DFT results

rVV10 run on Pd2SeS3 (P21, monoclinic), biaxially strained by -2.4% in the (001) plane, cell otherwise fixed finished: density of states within about 0.4 eV of the Fermi level = 0.204 states/eV per atom, energy relative to the unstrained cell = 15.27 meV/atom, mean in-plane stress, positive in tension = -5.242 GPa
DFT-r2SCAN run on NbW2MoS8 (P3m1, trigonal), uniaxial strain ε = +2.4% along [1-100] finished: density of states within about 0.4 eV of the Fermi level = 0.195 states/eV per atom
DFT-PBEsol run on La2Co2NiPt (Pmma, orthorhombic), Pmma configuration, 100% heteroatomic pairs finished: density of states within about 0.4 eV of the Fermi level = 0.859 states/eV per atom, spin polarisation near the Fermi level = -16.30 %, largest spin moment on one atom = 0.451 μB, energy relative to the Pmma order with 0% unlike pairs = -50.43 meV/atom
DFT (LDA) run on Fe3Co2Ni7 (C2), -2% biaxial strain in the (001) plane finished: density of states within about 0.4 eV of the Fermi level = 0.802 states/eV per atom, spin polarisation near the Fermi level = -52.83 %, largest spin moment on one atom = 2.844 μB
optB88-vdW run on RhIn3 (Pnma, orthorhombic) finished: density of states within about 0.4 eV of the Fermi level = 0.433 states/eV per atom
optB88-vdW run on AsS2 (P42nm, tetragonal) finished: density of states within about 0.4 eV of the Fermi level = 0.235 states/eV per atom
LAK run on L10 PtMn (remark: doubtful: it relaxed to a cell whose proportions differ from the given one's by over 8%) finished: density of states within about 0.4 eV of the Fermi level = 0.296 states/eV per atom, largest spin moment on one atom = 4.125 μB [expt.: ordered moment 4.3 μB (for Mn, at room temperature)]
DFT-HSE06 run on URh2Ge2 (Fmmm, orthorhombic) finished: density of states within about 0.4 eV of the Fermi level = 0.436 states/eV per atom, largest spin moment on one atom = 2.625 μB
r2SCAN+rVV10 run on Hf3Nb3Ru4Ir2 (P4/mmm, tetragonal), in the unit cell of Hf3Zr3Ru4Ir2 finished: density of states within about 0.4 eV of the Fermi level = 1.096 states/eV per atom
DFT-r2SCAN run on HfNb3O8 (R-3m, rhombohedral), (0001)-plane biaxial strain: +2% finished: density of states within about 0.4 eV of the Fermi level = 0.619 states/eV per atom
vdW-DF2 run on CuInW2Se8 (C2/c) finished: density of states within about 0.4 eV of the Fermi level = 0.434 states/eV per atom
DFT-PBEsol run on Mg8Ag6AlIn (I4/mmm, tetragonal) finished: density of states within about 0.4 eV of the Fermi level = 0.296 states/eV per atom
DFT-r2SCAN run on Ca2ZrBiO6 (P21/c), on the lattice of Sr2ZrBiO6 finished: density of states within about 0.4 eV of the Fermi level = 0.220 states/eV per atom
HISS run on AgAuCu3In (P3m1) finished: density of states within about 0.4 eV of the Fermi level = 0.229 states/eV per atom
HSE06+D3(BJ) run on C6H8P8S8 (C2/m), at 3 GPa finished: density of states within about 0.4 eV of the Fermi level = 0.118 states/eV per atom
DFT-HSE06 run on HfMoZr4N6 (Pm, monoclinic), uniaxial strain ε = +2.4% along [001] finished: density of states within about 0.4 eV of the Fermi level = 0.250 states/eV per atom